{"formula": "Li₂O₅Si₂", "sg": "Ccc2", "case": "(001) biaxial strain, ε = +1%", "xc": "GGA-PBEsol", "lattice constant a [Å]": 5.891, "unit-cell parameter b [Å]": 14.84, "unit-cell edge length c [Å]": 4.765, "ρ [g/cm³]": 2.393, "mean nearest-neighbour (NN) spacing [Å]": 1.693, "shortest bond length from Si to its first coordination sphere [Å]": 1.595, "experiment": "Li2O5Si2 (Ccc2): a = 5.82, b = 14.625, c = 4.781 Å (powder, transmission XRD in a capillary, on the paper's own axes); unstrained Li2O5Si2 (orthorhombic, Ccc2): density 2.454 g/cm³"}
{"formula": "GeO₆Si₂", "sg": "C2", "xc": "RPBE", "remark": "doubtful", "hole effective mass (harmonic mean over directions) [m_e]": 3.540}
{"formula": "Hf₂O₆Sn", "sg": "P3̄m1", "xc": "GGA-PBEsol", "hole effective mass (harmonic mean over directions) [m_e]": 0.975}
{"formula": "layered hexagonal AlN", "sg": "P6₃/mmc", "xc": "GGA-PBE", "ρ [g/cm³]": 3.420, "mean nearest-neighbour (NN) spacing [Å]": 1.915, "lattice constant a [Å]": 3.317, "unit-cell edge length c [Å]": 4.178, "closest interatomic contact involving aluminum [Å]": 1.915, "experiment": "AlN (wurtzite, P63mc): density 3.3 g/cm³ (298 K)"}
{"formula": "B1 CTa", "case": "uniaxial strain ∥ [111]: +1%", "xc": "GGA-PBE", "average DOS within approximately ±0.2 eV of the Fermi level [states/eV per atom]": 0.324, "average electron speed at the Fermi level [10⁵ m/s]": 9.359, "strain energy [meV/atom]": 1.261, "uniaxial stress (tension positive) [GPa]": 4.138}
{"formula": "body-centered tetragonal In", "xc": "GGA-PBE", "cell volume per atom [A^3/atom]": 27.8, "experiment": "volume 25.49 Å³/atom (diffraction)"}
{"formula": "Cu₂GePbSe₄", "sg": "I4̄", "case": "(001) biaxial strain, ε = -1.5%", "xc": "PET-OMAD-S (machine-learned potential)", "strain energy [meV/atom]": 1.414, "average in-plane stress (tensile positive) [GPa]": -0.622}
{"formula": "rutile SnO2", "sg": "P42/mnm", "xc": "GGA-PBEsol", "lowest zone-centre optic mode frequency (negative when imaginary) [1/cm]": 103.1}
{"formula": "GaRu₃", "sg": "P6₃/mmc", "xc": "LAK", "remark": "doubtful: it includes the strain energy of another functional's geometry", "enthalpy of formation [eV atom⁻¹]": -0.04}
{"formula": "In2AlGaSb2As2", "sg": "Fmm2", "xc": "MACE-MPA-0 (machine-learned potential)", "enthalpy of formation [eV atom⁻¹]": -0.20}
{"formula": "S₃W", "sg": "P4/nmm", "case": "pressurized to 6 GPa", "xc": "PBE+D3(BJ)", "cell volume per atom [A^3/atom]": 23.7}
{"formula": "AlGaInP₃", "sg": "Cm", "case": "uniaxial strain ∥ [010]: -1%", "xc": "GGA-PBEsol", "longest In–neighbour distance in the first coordination sphere [Å]": 2.543, "average transverse strain [%]": 0.257}
{"formula": "Pd2Pb3", "sg": "P-3m1", "xc": "PET-MAD-S 1.6 (machine-learned potential)", "c44 [GPa]": 17.70, "isotropic Poisson ratio (VRH)": 0.410, "aggregate compressional wave velocity VP [km/s]": 2.699, "transverse acoustic velocity vT in polycrystalline form [km/s]": 1.056, "Debye temperature from elastic wave velocities [K]": 123.5}
{"formula": "ZrSSe", "sg": "P3m1", "xc": "vdW-DF-cx", "cell volume per atom [A^3/atom]": 23.3}
{"formula": "ordered Al₀.₇₅In₀.₂₅P", "sg": "Amm2", "case": "ordered, space group Imm2", "xc": "HSE06", "calculated VBM–CBM gap [eV]": 2.11}
{"formula": "ordered W₀.₇₅Mo₀.₂₅O₃", "sg": "I4mm", "case": "pressurized to 6 GPa", "xc": "PET-MAD-S 1.6 (machine-learned potential)", "cell volume per atom [A^3/atom]": 13.4}
{"formula": "Lu2YAlO6", "sg": "I4/m", "xc": "MACE-MPA-0 (machine-learned potential)", "enthalpy of formation [eV atom⁻¹]": -3.28}
{"formula": "AlAs₄BGa₂", "sg": "P3m1", "case": "uniaxial strain ∥ [11̄00]: -4.5%", "xc": "GGA-PBEsol", "lattice constant a [Å]": 3.721, "unit-cell edge length c [Å]": 12.87, "ρ [g/cm³]": 4.979, "mean nearest-neighbour (NN) spacing [Å]": 2.277, "shortest bond length from Ga to its first coordination sphere [Å]": 2.364, "longest Ga–neighbour distance in the first coordination sphere [Å]": 2.447}
{"formula": "B2 W₀.₅Mo₀.₅", "xc": "EAM (force field)", "E − E(Cmm2) [meV/atom]": 13.82}
{"formula": "K₄S₄Sn", "sg": "P4̄3m", "case": "(001) biaxial strain, ε = +0.75%", "xc": "PBEsol+D3(BJ)", "remark": "doubtful", "hole effective mass (harmonic mean over directions) [m_e]": 5.663}
{"formula": "BiGaN₂", "sg": "R3̄m", "xc": "r²SCAN", "average DOS within approximately ±0.2 eV of the Fermi level [states/eV per atom]": 0.060}
{"formula": "Ag₃Au₃Sn₂", "sg": "R3m", "xc": "GGA-PBEsol", "lattice constant a [Å]": 4.719, "unit-cell edge length c [Å]": 23.03, "ρ [g/cm³]": 12.92, "mean nearest-neighbour (NN) spacing [Å]": 2.863}
{"formula": "Al₂GaN₄Sc", "sg": "P3m1", "xc": "r²SCAN", "remark": "doubtful: it includes the strain energy of another functional's geometry", "enthalpy of formation [eV atom⁻¹]": -1.36}
{"formula": "HfPtSe₂Te₂", "case": "two-dimensional crystal", "xc": "SCAN", "remark": "doubtful: it includes the strain energy of another functional's geometry", "enthalpy of formation [eV atom⁻¹]": -0.80}